Calculated properties

hexagonal FeC₂ [P6̄m2]
functional: r2SCAN meta-GGA
volume: 7.6 Å³/atom

tetragonal Pd₃CuZn₅ [I4mm]
functional: r2SCAN meta-GGA
volume: 13.6 Å³/atom

monoclinic CsSbTe₄ [P2₁/c]
functional: r²SCAN+rVV10
volume: 42.3 Å³/atom

r-BS [R-3m]
functional: r2SCAN meta-GGA
volume: 14.5 Å³/atom

Na2InAlSn4 [P21]
functional: r2SCAN meta-GGA
volume: 28.7 Å³/atom

rhombohedral YInTe₂ [R3̄m]
functional: r²SCAN+rVV10
volume: 33.2 Å³/atom

orthorhombic IrTe₃ [Pca2₁]
functional: r²SCAN+rVV10
volume: 25.2 Å³/atom

orthorhombic Cs₄Sn₂Br₃Cl₉ [Amm2]
functional: r2SCAN meta-GGA
volume: 33.3 Å³/atom

Hf5Al6C9 [R-3m]
functional: r2SCAN meta-GGA
volume: 11.8 Å³/atom

triclinic Ba₄Ca₂NdAgHf₈O₂₄ [P1]
functional: r2SCAN meta-GGA
volume: 13.8 Å³/atom

orthorhombic MgGa₂GeN₄ [Pmn2₁]
functional: r²SCAN+rVV10
volume: 11.5 Å³/atom

hexagonal Ca₂Al₃O₆ [P6₃mc]
functional: HSE06 hybrid DFT
volume: 18.5 Å³/atom

orthorhombic Y₂O₂S [Immm]
functional: r2SCAN meta-GGA
volume: 19.4 Å³/atom

rhombohedral K₂Na₂CaP₁₄ [R3̄]
functional: HSE06 hybrid DFT
volume: 29.2 Å³/atom

cubic Rb₃Sc(BO₃)₂ [Fd3̄m]
functional: r2SCAN meta-GGA
volume: 19.0 Å³/atom

tetragonal AgAlTe₂ [P4̄m2]
functional: r²SCAN+rVV10
volume: 30.2 Å³/atom
experimental value: AgAlTe2 (I-42d): volume 29.31 Å³/atom (diffraction)